Simulation summary

We ran r²SCAN on hexagonal Y₄As₂Te₃ (P6̄m2) and found that its density ρ is 5.134 g/cm3, its mean nearest-neighbor separation is 2.997 angstrom, its unit-cell parameter a is 9.071 angstrom, its lattice parameter c is 4.032 angstrom and its average Te-site bond length (4 nearest neighbors) is 2.928 angstrom.

When trigonal WZrS₃Se (P3m1) is calculated with r2SCAN+D3(BJ), the density ρ is 6.025 g/cm3, the mean nearest-neighbor separation is 2.509 angstrom, the unit-cell parameter a is 3.392 angstrom, the lattice parameter c is 12.45 angstrom and the average Zr-site bond length (6 nearest neighbors) is 2.535 angstrom.

We ran PBE on hexagonal TaSiC₂ (P6₃mc) and found that its density ρ is 7.765 g/cm3, its mean nearest-neighbor separation is 1.970 angstrom, its unit-cell parameter a is 3.224 angstrom, its lattice parameter c is 11.07 angstrom and its average Ta-site bond length (4 nearest neighbors) is 2.089 angstrom.

When Zn5Se2Te3 (Cm) is calculated with r²SCAN, the density ρ is 5.518 g/cm3, the mean nearest-neighbor separation is 2.532 angstrom, the unit-cell parameter a is 13.91 angstrom, the b is 4.205 angstrom, the lattice parameter c is 10.28 angstrom and the angle between the a and c axes of the conventional cell is 119.7 deg.

When unstrained Fe3O4 (inverse spinel, Fd-3m) is measured, the density is 5.2 g/cm³. When magnetite (Fe3O4) (Fd-3m) (-1% uniaxial strain along [001]) is calculated with PBEsol, the density ρ is 5.458 g/cm3, the mean nearest-neighbor separation is 1.901 angstrom, the shortest O–neighbor distance in the first coordination shell is 1.854 angstrom, the longest center-to-vertex distance in the O coordination polyhedron is 2.033 angstrom and the mean strain normal to the load axis is 0.382 %.

When monoclinic ordered Sn₀.₅Ge₀.₅Bi₂S₄ (C2/m) is calculated with rev-vdW-DF2, the density ρ is 6.081 g/cm3, the mean nearest-neighbor separation is 2.748 angstrom, the unit-cell parameter a is 25.14 angstrom, the b is 4.016 angstrom, the lattice parameter c is 6.976 angstrom and the angle between the a and c axes of the conventional cell is 95.42 deg.

When trigonal ordered Nb₀.₅Ta₀.₅Al₅ (P312) is calculated with PBEsol, the density ρ is 4.689 g/cm3, the mean nearest-neighbor separation is 2.788 angstrom, the unit-cell parameter a is 4.975 angstrom, the lattice parameter c is 8.981 angstrom and the average Ta-site bond length (12 nearest neighbors) is 2.829 angstrom.

We ran PBE on orthorhombic GaYN₂ (gallium yttrium nitride) (Pmc2₁) and found that its density ρ is 5.258 g/cm3, its mean nearest-neighbor separation is 2.044 angstrom, its unit-cell parameter a is 3.541 angstrom, its b is 6.295 angstrom, its lattice parameter c is 5.288 angstrom and its average Y-site bond length (4 nearest neighbors) is 2.267 angstrom.

Measurements on NaSb (monoclinic, P21/c) find a density of 4.03 g/cm³ (calculated from crystal structure). When NaSb (P63/mmc) (started as wurtzite) is calculated with PBE, the density ρ is 3.201 g/cm3, the mean nearest-neighbor separation is 3.009 angstrom, the unit-cell parameter a is 5.368 angstrom, the lattice parameter c is 6.017 angstrom and the min. NN distance for Na is 3.009 angstrom.

When tetragonal ordered CaZr₀.₅Hf₀.₅O₃ (P4/mmm) is calculated with PBE, the density ρ is 5.295 g/cm3, the mean nearest-neighbor separation is 2.226 angstrom, the unit-cell parameter a is 5.826 angstrom, the lattice parameter c is 4.119 angstrom and the average Ca-site bond length (12 nearest neighbors) is 2.913 angstrom.

In the lab, SrNbO3 (Pm-3m) shows a = 4.02 Å (cubic perovskite). We ran PBEsol on cubic perovskite SrNbO₃ and found that its density ρ is 5.848 g/cm3, its mean nearest-neighbor separation is 2.176 angstrom, its unit-cell parameter a is 4.019 angstrom and its average Sr-site bond length (12 nearest neighbors) is 2.842 angstrom.

Measurements on unstrained CdIn2O4 (spinel, Fd-3m) find a density of 6.92 g/cm³ (powder). We ran PBEsol on spinel cadmium indate (+1.5% (001) biaxial strain) and found that its density ρ is 6.911 g/cm3, its mean nearest-neighbor separation is 2.176 angstrom, its shortest Cd–neighbor distance in the first coordination shell is 2.205 angstrom, its longest center-to-vertex distance in the Cd coordination polyhedron is 2.205 angstrom and its (001) out-of-plane strain is -2.045 %.

When monoclinic Mn₂NbMoO₈ (manganese niobium molybdenum oxide) (Pm) is calculated with PBE, the density ρ is 5.341 g/cm3, the mean nearest-neighbor separation is 1.928 angstrom, the unit-cell parameter a is 4.719 angstrom, the b is 2.978 angstrom, the lattice parameter c is 9.442 angstrom and the angle between the a and c axes of the conventional cell is 90.40 deg.

When monoclinic HfNb₂CN₂ (C2/c) is calculated with PBEsol, the density ρ is 10.16 g/cm3, the mean nearest-neighbor separation is 2.181 angstrom, the unit-cell parameter a is 5.410 angstrom, the b is 9.534 angstrom, the lattice parameter c is 5.418 angstrom and the angle between the a and c axes of the conventional cell is 109.0 deg.

We ran LDA on orthorhombic ZrWSi₄ (zirconium tungsten silicide) (F222) and found that its density ρ is 7.376 g/cm3, its mean nearest-neighbor separation is 2.538 angstrom, its unit-cell parameter a is 4.791 angstrom, its b is 8.448 angstrom, its lattice parameter c is 8.619 angstrom and its average Zr-site bond length (14 nearest neighbors) is 2.867 angstrom.

We ran r²SCAN on monoclinic ordered Sn₀.₅Ge₀.₅Te (Cm) and found that its density ρ is 6.072 g/cm3, its mean nearest-neighbor separation is 2.908 angstrom, its unit-cell parameter a is 23.73 angstrom, its b is 4.330 angstrom, its lattice parameter c is 7.516 angstrom and its angle between the a and c axes of the conventional cell is 108.4 deg.